Simulation summary

InPt2Ho [P6_3/mmc] | DFT-r2SCAN (remark: 4f levels left out) | calculated VBM–CBM gap: 0.00 eV
PaAcBa2N4 [P2/m] | DFT-r2SCAN | calculated VBM–CBM gap: 0.00 eV
Pd5MgP [P4/mmm] | DFT-r2SCAN | electric field gradient Vzz at Mg: -0.08 ×10²¹ V/m² | asymmetry parameter of the electric field gradient at Mg: 0.00 | Mg quadrupolar coupling constant CQ (absolute value): 0.365 MHz | maximum magnesium nuclear quadrupole resonance (NQR) frequency: 0.109 MHz | electric field gradient Vzz at P: 0.65 ×10²¹ V/m² | asymmetry parameter of the electric field gradient at P: 0.00
Pb2Na2Ge2O7 [P-3] | DFT-r2SCAN | conduction-band effective mass: 0.53 m0
Pt2Ta [Cmcm] | DFT-r2SCAN | atomic volume: 16.1 Å³ per atom [measured: volume 15.90 Å³/atom (diffraction)]
In2Rh3Hf2 [R-3m] | DFT-r2SCAN | Fermi-level DOS projected onto Hf 5d orbitals (per eV per Hf atom): 0.23 | Fermi-level DOS projected onto Rh 4d orbitals (per eV per Rh atom): 0.20 | Fermi-level DOS projected onto In 5s orbitals (per eV per In atom): 0.022 | Fermi-level DOS projected onto In 5p orbitals (per eV per In atom): 0.21
Ag2EuKTe4 [P4mm] | r2SCAN+rVV10 | site-projected magnetic moment of Eu: 6.82 μB
Sr3SbAs [Pmmn] | DFT-HSE06 | calculated Eg^dir: 1.44 eV | calculated band gap in the presence of spin-orbit coupling: 1.34 eV | calculated direct band gap with SOC: 1.36 eV
Bi3SnLa8Te4 [R-3m] | r2SCAN+rVV10 | bulk modulus K: 56 GPa
Sr3Zn4 [Immm] | DFT-r2SCAN | bulk modulus K: 29 GPa
BiScBr6 [C2] | r2SCAN+rVV10 | occupation n_6s per Bi atom: 2.0 | occupied Bi 6s band centre relative to the VBM: -9.29 eV | occupation n_6p per Bi atom: 2.0 | occupation n_3d per Sc atom: 1.5 | occupation n_4p per Br atom: 5.4 | occupied Br 4p band centre relative to the VBM: -1.62 eV
Cu8Cs3Se6 [C2/m] | DFT-r2SCAN | σ_abs/V for a small spherical nanoparticle in water at λ = 400–700 nm: 6.9 μm²/μm³ | σ_abs/V for a small spherical nanoparticle in water at λ = 700–1350 nm: 2.2 μm²/μm³
KO8 [P1] | r2SCAN+rVV10 | ΔE_hull: 17 meV atom⁻¹ | cohesive energy of the solid: 3.00 eV atom⁻¹ | ρ: 2.01 g/cm^3
W3O8 [P2/c] | r2SCAN+U | ΔEf: -2.07 eV atom⁻¹ [measured: W3O8 (phase not stated): formation enthalpy -2270 kJ/mol]
La2SeS2 [P-3m1] | r2SCAN+rVV10 | electric field gradient Vzz at S: 0.25 ×10²¹ V/m² | asymmetry parameter of the electric field gradient at S: 0.00 | S quadrupolar coupling constant CQ (absolute value): 0.415 MHz | maximum sulfur nuclear quadrupole resonance (NQR) frequency: 0.207 MHz
Ta2AuAl [Pmmm] | DFT-r2SCAN | Al quadrupolar coupling constant CQ (absolute value): 8.96 MHz | maximum aluminum nuclear quadrupole resonance (NQR) frequency: 2.67 MHz